r2SCAN run on InSn [P6̄m2, #187], (3,3) superlattice (remark: doubtful: the k-mesh, or the interpolation on it, may be too coarse) finished: mean nearest-neighbor separation = 3.293 Å, a-axis lattice constant = 3.293 Å, c-axis lattice parameter = 17.15 Å
r2SCAN run on Mn₂FeIr₂CoAlGa [Pmm2, #25], (1,1) superlattice (remark: doubtful: the cells may differ in a second way, such as a distortion that only some of them made, so their differences needn't come from the stated change) finished: mean nearest-neighbor separation = 2.552 Å, a-axis lattice constant = 4.135 Å, length of lattice vector b = 4.180 Å, c-axis lattice parameter = 6.124 Å
r2SCAN run on wurtzite GaAs finished: mean nearest-neighbor separation = 2.451 Å, a-axis lattice constant = 3.994 Å, c-axis lattice parameter = 6.587 Å, mean separation ⟨d⟩ between gallium and its 4 closest neighbors = 2.454 Å [experiment: a = 3.989, c = 6.564 Å (powder)]
r2SCAN run on Hf₂C [P3̄m1, #164] (remark: doubtful) finished: mean nearest-neighbor separation = 2.270 Å
HSE06 run on AlGaS₂Te [Imm2, #44], (1,1) superlattice (remark: doubtful: two programs disagree under PBEsol) finished: mean nearest-neighbor separation = 2.344 Å, c-axis lattice parameter = 10.22 Å
HSE06 run on WO₃ [P6₃, #173] (remark: doubtful: two programs disagree under PBEsol) finished: mean nearest-neighbor separation = 1.798 Å, mean separation ⟨d⟩ between tungsten and its 3 closest neighbors = 1.798 Å
r2SCAN run on TaNbAu8Ag2 [P4/mmm], 1 + 1 superlattice (remark: doubtful: differences from other cells or methods may come from unequal k-meshes, smearings or other settings) finished: mean nearest-neighbor separation = 2.885 Å, a-axis lattice constant = 2.916 Å, c-axis lattice parameter = 24.65 Å, mean separation ⟨d⟩ between niobium and its 12 closest neighbors = 2.888 Å, mean separation ⟨d⟩ between tantalum and its 12 closest neighbors = 2.881 Å
rev-vdW-DF2 run on SnTeSe [P3m1, #156], (1,1) superlattice (remark: doubtful) finished: mean nearest-neighbor separation = 2.901 Å, a-axis lattice constant = 4.124 Å, c-axis lattice parameter = 5.716 Å, mean separation ⟨d⟩ between selenium and its 3 closest neighbors = 2.861 Å